ordered Hg0.5Cd0.5S (R3m) was studied in PBEsol, where its theoretical density equals 6.223 g/cc, its mean nearest-neighbour distance equals 2.534 Å, its length of lattice vector a equals 4.148 Å, its lattice parameter c equals 20.26 Å and its average Cd-site bond length (4 nearest neighbors) equals 2.530 Å.

Within rev-vdW-DF2, ordered W0.75Mo0.25S2 (Imm2) (-1% (010) biaxial strain) is found to have a calculated minimum direct band gap of 1.469 eV. Experimentally, W0.75Mo0.25S2 (alloy, P63/mmc) has an optical gap of 1.9 eV (1 layer, reflectance contrast at room temperature).

Within HSE06, ordered PbSe0.8Te0.2 (P-3m1) is found to have a calculated band gap of 1.23 eV.

Within HSE06, As2 Cr3 O2 Pb2 (I-4m2) (-3% biaxial (001) strain at constant perpendicular cell length) is found to have a near-Fermi-level density of states (DOS, window half-width ≈ 0.2 eV) of 0.275 states/eV per atom, an electron spin polarization in an energy window around EF of 42.46 %, a maximum spin magnetic moment on a single atom of 3.609 μ_B, a strain energy of 24.50 meV atom⁻¹ and an average in-plane stress (tensile positive) of -8.064 GPa.

Fe5 Ni1 Si2 (P-4m2) was studied in PBEsol, where its atomic volume equals 10.7 Å³ per atom.

Within PBEsol, Al4 As1 Ga8 P1 Sb10 (Cm) is found to have a near-Fermi-level density of states (DOS, window half-width ≈ 0.4 eV) of 0.059 states/eV per atom.

Ga1 Ge2 Ir3 (P6/mmm) (lattice fixed to that of Co3GaGe2) was studied in HSE06, where its calculated band gap equals 0.00 eV.

Al1 Ru6 Ti5 (Immm) was studied in r2SCAN, where its atomic volume equals 14.2 Å³ per atom.

Na2 Se1 (Pn-3m) (lattice fixed to that of Ag2Se) was studied in M11, where its calculated band gap equals 6.86 eV.

Within rVV10, C14H4S12 (P21) (-1.6% uniaxial strain parallel to [100]) is found to have a calculated band gap of 1.05 eV.

Within LDA, Mg4Zn3O7 (R-3m) (-3% biaxial strain in the (0001) plane, other dimensions held) is found to have an electron effective mass of 0.34 mₑ.

Co6 Pd1 Pt1 Zr8 (P2/m) was studied in PBEsol+DMFT, where its largest persistent d-electron local moment in the paramagnet equals 0.610 μ_B, its largest instantaneous d-shell magnetic moment equals 1.546 μ_B and its ratio of the quasiparticle effective mass to the band mass equals 1.659.

Ca1 F6 Os1 (R-3m) was studied in SevenNet-0 (machine-learned potential), where its atomic volume equals 13.4 Å³ per atom.

ordered GaTe0.25Se0.75 (Cm) (+2.4% uniaxial strain parallel to [010]) was studied in TASK, where its electron effective mass equals 0.33 mₑ.

Mg1 O1 Sc2 Zr1 (P4/mmm) was studied in PBEsol, where its formation energy equals -1.25 eV atom⁻¹.

Bi3 S4 (R-3m) (-0.8% (0001) biaxial strain) was studied in LDA, where its near-Fermi-level density of states (DOS, window half-width ≈ 0.2 eV) equals 0.396 states/eV per atom, its strain energy equals 1.042 meV atom⁻¹ and its average in-plane stress (tensile positive) equals -0.653 GPa.